First-principles data

formula, space group, system, method, remark, result, experiment
Zn₃AuNi₃Pt, P-4m2, "ε_biax = +1.6% in the (100) plane, all other strains zero", DFT-LDA, -, calculated energy gap 0.00 eV, -
W₂Ta₃C₅, I4/mmm, -0.8% biaxial strain parallel to (001), GGA-PBE, -, cell volume per atom 10.8 Å³ per atom, -
Nb₃Ta₂Ti₃C₄, P3m1, "ε_biax = +3.6% in the (0001) plane, all other strains zero", r²SCAN, -, average nearest-neighbour interatomic distance 2.206 Å; minimum first-shell distance around Ta 2.204 Å; longest Ta–neighbour distance in the first coordination sphere 2.216 Å, -
Ce2CoZrO6, Fm-3m, -, GGA-PBE, -, formation energy -2.62 eV per atom, -
SnMgO₃, R-3, "R-3 ordering, 38% unlike pairs", r²SCAN, doubtful: it includes the strain energy of another functional's geometry, "E − E(R-3 order, 25% unlike pairs) 63.21 meV/atom", -
SiO2, P6222, +3% biaxial strain in the (0001) plane, MACE-MPA-0+D3(BJ) (machine-learned potential), -, cell volume per atom 14.1 Å³ per atom, unstrained SiO2 (P6222): volume = 13.23 Å³/atom (diffraction)
mawbyite (H₂PbFe₂As₂O₁₀), -, -3% biaxial strain parallel to (100), GGA-PBE, -, cell volume per atom 11.6 Å³ per atom, unstrained H2PbFe2As2O10 (C2/m): volume = 11.50 Å³/atom (diffraction)
GaIn₂P₃, I-4m2, -1% biaxial strain parallel to (001), SevenNet-0 (machine-learned potential), -, min. optical phonon freq. at Γ (imag. as negative) 63.28 cm⁻¹, -
Zn₅CdSe₆, P3m1, -, Stillinger-Weber (force field), -, cell volume per atom 23.5 Å³ per atom, -
CsLiMoO4, I-4, -, PET-MAD-S 1.6 (machine-learned potential), -, cell volume per atom 20.3 Å³ per atom, -
TiZrLaKO₆, I-4, +3% biaxial strain parallel to (001), PET-MAD-S 1.6 (machine-learned potential), -, strain-induced change in total energy 20.25 meV/atom; average in-plane stress (σ_xx + σ_yy)/2 (tensile > 0) 8.098 GPa, -
NbTaSc₂N₄, P-6m2, -, GGA-PBE, -, a-axis length 3.078 Å; unit-cell parameter c 10.62 Å; mass density 7.999 g/cm3; average nearest-neighbour interatomic distance 2.217 Å, -
SnAl₂O₅, Cmcm, +0.8% biaxial strain parallel to (001), rigid-ion Morse (force field), -, cell volume per atom 10.9 Å³ per atom, -
HfZr3Ru2N6, P-3m1, -, WC, -, N(E) within ~0.4 eV of E_F 0.476 states/eV per atom, -
anti-CdI2-type Ta₂C, -, +2% biaxial strain parallel to (0001), WC, -, N(E) within ~0.2 eV of E_F 0.251 states/eV per atom; average electron speed at the Fermi level 3.977 10⁵ m/s, -
tetragonal BaO₂, I4/mmm, -, MACE-MPA-0 (machine-learned potential), -, Hill shear modulus 39.15 GPa; Young's modulus (Voigt–Reuss–Hill average) 101.6 GPa; second-order elastic constant C11 136.1 GPa; second-order elastic constant C12 60.32 GPa; second-order elastic constant C13 52.53 GPa; second-order elastic constant C33 151.8 GPa, -
W2Nb2Se3Te5, P3m1, -, BLYP, doubtful, N(E) within ~0.4 eV of E_F 0.459 states/eV per atom, -
In₇Cu₂Ag₂Au, P2, -1% biaxial strain parallel to (001), MACE-MPA-0 (machine-learned potential), -, cell volume per atom 21.0 Å³ per atom, -
FeCoPtNi, Pmmm, -0.8% biaxial strain in the (001) plane, EAM (force field), -, cell volume per atom 11.7 Å³ per atom, -
Hf₃S₄Se₂, -, "two-dimensional (2D) nanosheet, uniaxial ΔL/L_0 = -0.5% along the in-plane direction orthogonal to a shortest lattice vector", PBE0@PBE, -, conduction band minimum below the vacuum level 4.38 eV, -
InBPSb, R3m, -, optB88-vdW, doubtful, electron band mass 0.20 m_0, -
AuInAg₆, P4/mmm, -, PET-OMAD-S (machine-learned potential), -, Hill shear modulus 35.11 GPa; Young's modulus (Voigt–Reuss–Hill average) 95.38 GPa; second-order elastic constant C11 145.8 GPa; second-order elastic constant C12 94.85 GPa; second-order elastic constant C13 96.05 GPa; second-order elastic constant C33 143.2 GPa, -
TlCuZrN2, P-4m2, -, PET-OMat-S (machine-learned potential), -, cell volume per atom 18.6 Å³ per atom, -
HfZrSi₂, Pmmm, -, GGA-PBEsol, -, formation energy -0.59 eV per atom, -